First-principles data

Task: estimate the rev-vdW-DF2 result for TlH2N [P21/m].
Answer: hole mass (harmonic mean over directions) 0.868 m_e

Task: estimate the PET-MAD-S 1.6 (machine-learned potential) result for Sr5LaN4 [#12] ((100) biaxial strain, ε = -0.5%).
Answer: volume 23.6 Å³ per atom

Task: estimate the EAM (force field) result for TaMoCo4Al2 [#123] ((001) biaxial strain, ε = +1.5%).
Answer: volume 13.8 Å³ per atom

Task: estimate the LDA result for Sn3Se4Te2 [P3m1] (remark: doubtful: it includes the strain energy of another functional's geometry).
Answer: formation energy -0.08 eV per atom

Q: What does MACE-MPA-0 (machine-learned potential) give for Co5NiTe8 [F-43m]?
A: The shear modulus (Hill average) is 39.47 GPa, the Young's modulus (Hill average) is 103.2 GPa, the elastic constant C11 is 151.8 GPa, the elastic constant C12 is 57.93 GPa, the elastic constant C44 is 35.14 GPa and the Poisson's ratio (Hill average) is 0.307.

Task: estimate the r2SCAN result for Pb5S3SeTe [#160].
Answer: volume 28.7 Å³ per atom

Q: What does HSE06 give for a sheet of CrBiS4?
A: The theoretical band gap is 0.00 eV.

Task: estimate the r2SCAN result for HgBiAsSe [#160] (lattice fixed to that of HgInAsSe).
Answer: mean distance to the nearest neighbour 2.596 Å and mean distance from the Bi site to its 4 nearest neighbours 2.770 Å

Task: estimate the HSE06 result for Pb4SnSe5 [#166] (under an applied pressure of 1.5 GPa).
Answer: volume 28.1 Å³ per atom

Task: estimate the MACE-MPA-0 (machine-learned potential) result for La3YIn4 [#123].
Answer: shear modulus (Hill average) 15.81 GPa, Young's modulus (Hill average) 42.84 GPa, elastic constant C11 56.14 GPa, elastic constant C12 42.59 GPa, elastic constant C13 47.04 GPa and elastic constant C33 57.70 GPa

Q: What does PBEsol give for Ag2CuGa2 [#107]?
A: The lowest optical phonon at the zone centre (negative if imaginary) is 80.09 cm⁻¹.

Q: What does rev-vdW-DF2 give for CuSn4 [P3121] (remark: doubtful: it includes the strain energy of another functional's geometry)?
A: The formation energy is 0.02 eV per atom.

Task: estimate the r2SCAN+D3(BJ) result for C10H12Br2CuN4O2 [#2].
Answer: volume 10.5 Å³ per atom
As measured, C10H12Br2CuN4O2 (P-1) has a volume of 10.84 Å³/atom (123 K, diffraction).

Q: What does GW (G₀W₀@HSE06) give for Sr2SBr2 [#166]?
A: The theoretical band gap is 5.92 eV.

Task: estimate the optB88-vdW result for Sn3Ge7Si2 [#8].
Answer: formation energy 0.09 eV per atom

Q: What does MACE-MPA-0 (machine-learned potential) give for Li7Mn5O12 [#10] ((100) biaxial strain, ε = -1%)?
A: The energy relative to the unstrained cell is 1.896 meV/atom and the mean in-plane stress, positive in tension is -3.161 GPa.

Q: What does MACE-MPA-0 (machine-learned potential) give for Au3Al5 [#47] (remark: without LO-TO splitting)?
A: The highest zone-center phonon is 278 cm⁻¹.

Q: What does B3LYP give for elemental selenium (Se) [#58]?
A: The theoretical band gap is 2.22 eV.
As measured, Se (gray, helical chains, P3121) has a band gap of 1.84 eV.

Q: What does HSE06+D3 give for Bi5SbS4Te5 [P3m1] (+2% biaxial strain in the (0001) plane)?
A: The theoretical band gap is 0.55 eV.

Q: What does PBEsol give for Ru3Cu4Co [#38] (lattice fixed to that of Ru3Rh4Co)?
A: The density of states within about 0.2 eV of the Fermi level is 1.295 states/eV per atom, the spin polarisation near the Fermi level is 1.84 % and the largest spin moment on one atom is 1.538 μB.

Task: estimate the r2SCAN+rVV10 result for Hg3SnSe3Te [#38].
Answer: density of states within about 0.2 eV of the Fermi level 0.258 states/eV per atom

Q: What does rSCAN give for SrAuGa6 [#123]?
A: The formation energy is -0.39 eV per atom.

Q: What does r2SCAN+D4 give for Cd3Be5S4Se4 [#156] (under an applied pressure of 16 GPa)?
A: The volume is 16.4 Å³ per atom.

Task: estimate the r2SCAN result for Sc3S [Cmcm] (+3% uniaxial strain along [010], other dimensions held).
Answer: density of states within about 0.2 eV of the Fermi level 0.857 states/eV per atom, energy relative to the unstrained cell 5.641 meV/atom and uniaxial stress, positive in tension 3.311 GPa

Task: estimate the PET-OMAD-S+D3(BJ) (machine-learned potential) result for InAlPAs [#156] (uniaxially strained by -1.5% along [1-100]).
Answer: volume 23.2 Å³ per atom

Q: What does optPBE-vdW give for OsP6O12 [#148]?
A: The volume is 14.7 Å³ per atom.

Task: estimate the PBEsol result for CoAg [#129] (lattice fixed to that of CoPt) (remark: doubtful).
Answer: magnetocrystalline anisotropy (positive for an easy axis) -0.106 meV/atom

Task: estimate the r2SCAN result for Ni12AlP3 [#123].
Answer: bulk modulus 220 GPa

Task: estimate the MACE-MPA-0+D3(BJ) (machine-learned potential) result for InAl3PAs3 [#25] (uniaxially strained by -2.4% along [001]).
Answer: volume 23.2 Å³ per atom

Q: What does PBEsol give for HfCo2Sn [P4/mmm]?
A: The magnetic moment is 0.25 μB per atom.
In the lab, HfCo2Sn (Fm-3m) shows a net moment of 0.502 μB/atom (or 2.15 when corrected for impurity phases, extrapolated to 0 K, by SQUID magnetometry, on an arc-melted, annealed sample).

Q: What does PBEsol give for SrLa2TaO6 [#148]?
A: The density of states within about 0.2 eV of the Fermi level is 0.473 states/eV per atom.

Q: What does rev-vdW-DF2 give for AsFCl2 [#8] (under an applied pressure of 2 GPa)?
A: The longest distance from Cl to its first shell of neighbours is 2.254 Å and the change in volume is -13.81 %.